DFT results

formula & space group & case & experiment & theory & result \\
\hline
ordered Hg$_{0.5}$Zn$_{0.5}$Te & Ibam & - & - & r²SCAN+rVV10 & aa component of the lattice thermal conductivity tensor at 300 K (BTE with r2SCAN force constants) 1.58 W/(m·K); κ$_{L}$ along b at 300 K (r2SCAN, phonon BTE) 0.59 W/(m·K); lattice thermal conductivity along the c axis at 300 K (BTE, r2SCAN) 1.63 W/(m·K); MFP below which phonons contribute 50% of κ$_{lat}$ at 300 K (r²SCAN, BTE) 17.2 nm; mean κ$_{lat}$ at 300 K with no phonon–isotope scattering (r2SCAN phonon BTE) 1.28 W/(m·K); 4ph scattering rate Γ$_{4ph}$ normalised by the total rate for heat-carrying modes at 300 K (BTE with r2SCAN force constants) 27.0 % \\
RbNaMgCl4 & Pnma & - & - & DD-r²SCANH with spin-orbit coupling & excess of the smallest direct bandgap over the fundamental bandgap at the DD-r2SCANH level 0.02 eV \\
Cs$_{4}$HgGa$_{12}$Sb$_{6}$P$_{4}$ & I$\bar{4}$2m & - & - & r²SCAN & maximum directional lattice thermal conductivity at 300 K from the Boltzmann transport equation with r2SCAN 1.75 W/(m·K) \\
MgSeO3 & Pnma & - & - & r²SCAN+rVV10 & net magnetization 0.00 μB per atom \\
delafossite CuCoO2 & R-3m & temperature: 300 & - & r²SCAN+U & c-axis lattice thermal conductivity at 300 K from the Boltzmann transport equation with r2SCAN+U 112.74 W/(m·K) \\
CsBa$_{3}$Ca$_{4}$ & P4/mmm & - & - & r²SCAN & volume per atom 59.3 Å³ per atom \\
SiTe (silicon monotelluride) & R3m & - & - & r²SCAN & ΔH$_{f}$ 0.26 eV per atom \\
ZrTiO4 & I41/a & - & ZrTiO4 (alloy, Pbcn): band gap = 3.65 eV (diffuse reflectance at room temperature) & HSE & calculated minimum direct energy gap 5.02 eV; bandgap calculated with spin–orbit coupling (SOC) 4.89 eV \\